Q: What does GGA-PBE give for GaInSeTe (#69)?
A: The cell volume per atom is 29.3 Å3/atom.

Q: What does GGA-PBE give for L12 Ni₃Pt (#221)?
A: The cell volume per atom is 12.2 Å3/atom.

Task: estimate the revPBE result for Au (#139) (remark: doubtful: it relaxed to a cell whose proportions differ from the given one's by over 8%).
Answer: cell volume per atom 18.6 Å3/atom
In experiments on Au (Fm-3m), the volume is 16.96 Å³/atom (diffraction).

Task: estimate the GFN1-xTB (tight binding) result for CdPb₆Se₈Zn (#10).
Answer: cell volume per atom 25.4 Å3/atom

Q: What does PET-OMAD-S (machine-learned potential) give for BaO₂Sr (#123) (at 6 GPa)?
A: The cell volume per atom is 17.8 Å3/atom.

Task: estimate the PET-OMAD-S (machine-learned potential) result for gamma-AlLiO₂.
Answer: cell volume per atom 10.5 Å3/atom
Experimentally, it has a volume of 10.52 Å³/atom (diffraction).

Q: What does GGA-PBE give for chalcopyrite CdSb₂Sn?
A: The cell volume per atom is 36.6 Å3/atom.

Task: estimate the r²SCAN result for β-CrO₄P (-3% biaxial strain in the (001) plane) (remark: not the ground state).
Answer: cell volume per atom 9.9 Å3/atom
When unstrained CrO4P (Imma) is measured, the volume is 11.74 Å³/atom (diffraction).

Task: estimate the GGA-PBEsol result for MoNiSi (#216).
Answer: cell volume per atom 14.2 Å3/atom

Q: What does r²SCAN give for Pb2Pd3Ge (R-3m)?
A: The cell volume per atom is 19.1 Å3/atom.

Q: What does MACE-MPA-0 (machine-learned potential) give for PdGeO2 (R-3m)?
A: The cell volume per atom is 12.5 Å3/atom.

Q: What does GGA-PBE give for La2Ag3Pd3Al4 (Amm2)?
A: The cell volume per atom is 19.6 Å3/atom.

Task: estimate the PET-OMat-S (machine-learned potential) result for AlInP₂ (#160) (-2% biaxial strain in the (0001) plane).
Answer: cell volume per atom 22.8 Å3/atom

Q: What does SevenNet-l3i5 (machine-learned potential) give for Mg₃O₄Zn (#166) (at 6 GPa)?
A: The cell volume per atom is 9.4 Å3/atom.

Q: What does GGA-PBEsol give for CdHgTe₂ (#160)?
A: The cell volume per atom is 35.1 Å3/atom.

Task: estimate the PET-MAD-S 1.6 (machine-learned potential) result for CdPb₃S₄ (#166).
Answer: cell volume per atom 25.0 Å3/atom

Task: estimate the GGA-PBE result for AgAu₂CuSn₂ (#63) (+2.4% biaxial strain in the (001) plane).
Answer: cell volume per atom 20.3 Å3/atom

Q: What does PBE+D3(BJ) give for SZn (#156)?
A: The cell volume per atom is 25.9 Å3/atom.
Experiment gives SZn (10-layer polytype, P63mc) a volume of 19.76 Å³/atom (diffraction).

Q: What does PET-OMat-S (machine-learned potential) give for O₂PbSTi (#123) (at 5 GPa)?
A: The cell volume per atom is 15.1 Å3/atom.

Q: What does GGA-PBEsol give for RuTa (#123) (-1% biaxial strain in the (110) plane)?
A: The cell volume per atom is 15.3 Å3/atom.
Experiment gives unstrained RuTa (P4/mmm) a volume of 15.96 Å³/atom (diffraction).

Task: estimate the GFN1-xTB (tight binding) result for GeSi (#119) (+2% uniaxial strain along [110]).
Answer: cell volume per atom 23.2 Å3/atom

Q: What does r²SCAN give for Cu₂Sc (#139) (at 10 GPa)?
A: The cell volume per atom is 13.8 Å3/atom.

Q: What does MACE-MPA-0 (machine-learned potential) give for BaSnSr (#44)?
A: The cell volume per atom is 43.1 Å3/atom.

Q: What does GGA-PBEsol give for Li₂N₂Th (#147) (at 3 GPa)?
A: The cell volume per atom is 12.5 Å3/atom.
In the lab, Li2N2Th (P-3) at ambient pressure shows a volume of 13.11 Å³/atom (diffraction).

Q: What does PET-OMAD-S (machine-learned potential) give for As₃Mg₂Sn₂ (#160) (-3% biaxial strain in the (10-10) plane)?
A: The cell volume per atom is 22.1 Å3/atom.

Task: estimate the GGA-PBE result for AuBiHg₂ (#216) (at 6 GPa).
Answer: cell volume per atom 22.7 Å3/atom

Q: What does GGA-PBE give for wurtzite MgO (P63mc) (+1.6% uniaxial strain along [0001])?
A: The cell volume per atom is 12.6 Å3/atom.
Experiment gives unstrained MgO (Fm-3m) a volume of 9.33 Å³/atom (298 K, diffraction).

Task: estimate the GGA-PBE result for CoIrGeSi (Pmn21).
Answer: cell volume per atom 14.0 Å3/atom

Q: What does PET-OMat-S (machine-learned potential) give for GeSi₃Ti₄ (#10) (+1% biaxial strain in the (001) plane)?
A: The cell volume per atom is 15.3 Å3/atom.

Q: What does MACE-MPA-0 (machine-learned potential) give for Pb3HgSe4 (R-3m)?
A: The cell volume per atom is 28.5 Å3/atom.

Q: What does r²SCAN give for TiVZn₆ (#123)?
A: The cell volume per atom is 14.0 Å3/atom.

Q: What does PBE+D3 give for AuSSbSe (#160) (at 1 GPa)?
A: The cell volume per atom is 27.6 Å3/atom.